Computed values

We ran r²SCAN on BaFeAsO [P4/nmm] and found that its volume is 22.5 Å³/atom.

Experiment gives BaAl2O4 (P6322) a volume of 14.88 Å³/atom (diffraction). When BaAl2O4 (barium aluminum oxide) [Pnma] is calculated with r²SCAN, the volume is 11.8 Å³/atom.

When MgZrIn [Amm2] is calculated with r²SCAN, the volume is 21.8 Å³/atom.

When BaCeCuS4 (barium cerium copper sulfide) [P2_1/m] is calculated with r²SCAN, the volume is 23.0 Å³/atom.

When intermetallic La2MnRu2 [Immm] is calculated with r²SCAN, the volume is 21.8 Å³/atom.

When AuPO4 [I-4] is calculated with r²SCAN, the volume is 12.5 Å³/atom.

We ran r²SCAN on SrPtGe (strontium platinum germanide) [P2_13] and found that its volume is 24.2 Å³/atom.

We ran r²SCAN+U on Na2CuCrF7 [Pnma] and found that its volume is 12.4 Å³/atom.

When Ti4Ta5Nb4 [C2/m] is calculated with r²SCAN, the volume is 17.8 Å³/atom.

When Hf2MoB2 (hafnium molybdenum boride) [P4/mbm] is calculated with r²SCAN, the volume is 13.3 Å³/atom.

When AgBi2Cl8 (silver bismuth chloride) [P-1] is calculated with r²SCAN+rVV10, the volume is 30.0 Å³/atom.

We ran r²SCAN on Ni3InSnS2 (nickel indium tin sulfide) [R-3m] and found that its volume is 16.2 Å³/atom.